Simulation summary

Crystal & Symmetry & Case & Theory & Result & experimental value \\
\hline
monoclinic RuAsSe & P2$_1$/c & - & DFT-r2SCAN & bulk modulus B 149 GPa & - \\
Dy3NSe3 & Pnma & (101) surface & r2SCAN+D4 & E$_{surf}$ 0.64 J m-2 & - \\
rhombohedral Nd$_2$Zn$_{15}$Ge$_2$ & R$\bar{3}$m & - & DFT-PBEsol & volume per atom 16.0 Å³/atom & volume 16.53 Å³/atom (diffraction) \\
AgTaF6 & Fm-3m & (100) surface & r2SCAN+rVV10 & EA (semi-local DFT) 3.29 eV; IE (semilocal DFT) 7.13 eV & - \\
monoclinic Ra$_3$In$_2$(PO$_4$)$_4$ & P2$_1$/c & - & DFT-HSE06 & net spin moment 0.00 μB/atom & - \\
orthorhombic InVO$_4$ & Cmcm & - & the study of doping limits (r2SCAN, against HSE06's band edges) & n-type doping limit below the conduction band minimum 0.11 eV; p-type Fermi level limit above E$_v$ 1.45 eV & - \\
orthorhombic SrAgIn$_4$ & Cmcm & - & r2SCAN+rVV10 & calculated band gap 0.00 eV & - \\
Zr3Zn2O & P4132 & interstitial O & DFT-r2SCAN & binding energy of an extra oxygen atom to the host lattice 3.63 eV; effective volume of one added oxygen atom 10.7 Å3; difference in total cell magnetic moment (with minus without one interstitial O atom) -1.27 μB & - \\
orthorhombic TaCuGa & Cmcm & - & DFT-r2SCAN & net spin moment 0.00 μB/atom & - \\
triclinic Cd$_8$Ga$_8$AsP$_7$S$_8$ & P1 & - & r2SCANh & calculated band gap 2.15 eV & - \\
orthorhombic Sc$_5$Pd$_2$Ga$_5$ & Immm & (011) face & DFT-r2SCAN & E$_{surf}$ 1.32 J m-2 & - \\
rhombohedral PrIrCl & R$\bar{3}$m & - & r2SCAN+D4 & volume per atom 26.0 Å³/atom & - \\
rhombohedral Sr$_2$Pd$_3$In & R$\bar{3}$m & - & r2SCAN+rVV10 & degree of elongation of the equilibrium particle shape 1; Wulff shape flatness 1; relative area of the most exposed facet family in the Wulff construction 23 %; surface energy weighted by Wulff facet area fractions 1.004 J m-2; 5 nm particle formation energy -0.507 eV/atom; degree of sphericity of the equilibrium crystal habit 0.97 & - \\
Bi2WO6 & C2/m & - & DFT-r2SCAN & vertical energy gap from the conduction band edge to the next band up 0.18 eV; minimum energy spacing between the highest and second-highest valence bands near the band edge 0.03 eV; hole effective mass in the lightest direction 1.06 m₀; m$_h$* along the heaviest direction 21.51 m₀; splitting between the spin-up and spin-down valence band maxima 0.00 eV; energy separation between the highest and second-highest valence bands at the VBM k-point 0.17 eV & - \\
KBiTe2 & R-3m & - & DFT-PBEsol & volume per atom 36.0 Å³/atom & - \\
rhombohedral CuTi$_2$S$_4$ & - & (01$\bar{1}$2) face & DFT-r2SCAN & E$_{vac}$ − E$_F$ 4.86 eV & - \\
orthorhombic Na$_2$ZnGaF$_7$ & Imma & - & r2SCAN+U, scaled to measurement & Mn²⁺ emission energy (r2SCAN+U) 2.09 eV & - \\
tetragonal Ba$_3$Dy$_2$O$_6$ & I4/mmm & - & DFT-r2SCAN & volume per atom 18.6 Å³/atom & - \\
triclinic Bi$_8$Zn$_{16}$NbV$_7$O$_{48}$ & P1 & - & DFT-HSE06 & calculated band gap 4.06 eV & - \\
SrThN2 & R-3m & - & HSE06 with spin-orbit coupling where it matters, over all directions & m$_e$* 0.43 m₀ & - \\
tetragonal Tc$_3$Ni$_9$Ga$_3$Al & P4/mmm & double counting: fixed, kelvin: 600 & r2SCAN+DMFT at 600 K with a fixed double counting, paramagnetic & DMFT bandgap E$_g$ in the PM phase 0.0 eV; largest long-lived local moment along one axis in paramagnetic DMFT 0.53 μB & - \\
tetragonal ordered InSb$_{0.5}$As$_{0.5}$ & P$\bar{4}$m2 & silicon on the antimony site & the study of a defect (r2SCAN+rVV10, against HSE06's band edges) & energy of formation of the defect with the Fermi energy at the gap centre, in the growth limit that favours it 0.83 eV & - \\
tetragonal ordered Cs$_{0.75}$Rb$_{0.25}$O$_2$ & I$\bar{4}$2m & - & DFT-HSE06 & calculated band gap 2.57 eV & - \\
PtAu & R-3m & - & DFT-r2SCAN & degree of elongation of the equilibrium particle shape 1; Wulff shape flatness 1.027; surface energy weighted by Wulff facet area fractions 1.33 J m-2; 5 nm particle formation energy 0.198 eV/atom; degree of sphericity of the equilibrium crystal habit 0.93 & - \\